Simulation summary

In2BSb3 (P-3m1), +2% biaxial strain in the (11-20) plane | r2SCAN (remark: doubtful) | total energy per atom referenced to zero strain 4.602 meV/atom
Hf3VN4 (Pm-3m) | MACE-MPA-0 (machine-learned potential) (remark: without LO-TO splitting) | maximum zone-center phonon frequency (no LO-TO splitting) 456 cm⁻¹
Cr3Ru3AsP2 (No. 38) | PBE | highest spin moment of any atom 2.670 μ_B
cubic CaMoO3, external pressure of 12 GPa | PBEsol | D(E) averaged from about 0.2 eV below to about 0.2 eV above EF 0.321 states/eV per atom
ordered Ta0.5Nb0.5Ru (No. 123) | AM05 | formation energy per atom -0.25 eV per atom
fcc gold | PBE | elastic tensor component C44 39.45 GPa | Poisson's ratio from the Hill-averaged bulk and shear moduli 0.420 | vL (polycrystal) 3.103 km/s | isotropic aggregate VS 1.149 km/s | Debye temperature from elastic constants 147.6 K; vs expt.: C44 42 GPa (cubic, single crystal, 296.5 K), Poisson's ratio 0.422 (cast), longitudinal speed of sound 3240 m/s (293 K, hard-drawn), transverse speed of sound 1.2 km/s (polycrystal, 295 K), Debye temperature 165 K (compiled low-temperature limit)
Ca2NbSnO6 (No. 87), external pressure of 5 GPa | r2SCAN | ΔV/V0 -3.071 %
CdZn2S3 (No. 156), -2.4% uniaxial deformation along [1-100] | r2SCAN | conduction-band effective mass 0.19 m₀
rock-salt SrS (Fm-3m), +2% uniaxial strain along [001] | PBEsol | atomic volume 27.0 A^3/atom; vs expt.: unstrained SrS (Fm-3m): volume 27.26 Å³/atom (diffraction)
As4P3I3, sheet, biaxially strained in plane by +1% | PBE | total energy per atom referenced to zero strain 0.709 meV/atom | mean in-plane stress (σxx + σyy)/2 (negative in compression) 0.358 N/m
ordered Ta0.25Nb0.75N (No. 25), biaxial ε∥ = -1.5%, (001) plane | PET-MAD-S 1.6 (machine-learned potential) | atomic volume 10.4 A^3/atom
Mg2TiB6 (C2/m) | MACE-MPA-0 (machine-learned potential) (remark: without LO-TO splitting) | maximum zone-center phonon frequency (no LO-TO splitting) 758 cm⁻¹
ordered Sn0.5Si0.125Ge0.375 (No. 156), biaxial ε∥ = +1.5%, (0001) plane | PET-MAD-S 1.6 (machine-learned potential) | atomic volume 29.4 A^3/atom
InGa4Al3N8 (No. 8) | SevenNet-0 (machine-learned potential) | B0 181 GPa
Co6PtPd (No. 123), lattice parameters set to Co6PtNi values | LDA | total magnetic moment per atom 1.25 μB/atom
SiCO4 (No. 4) | PBEsol | conduction-band effective mass 0.58 m₀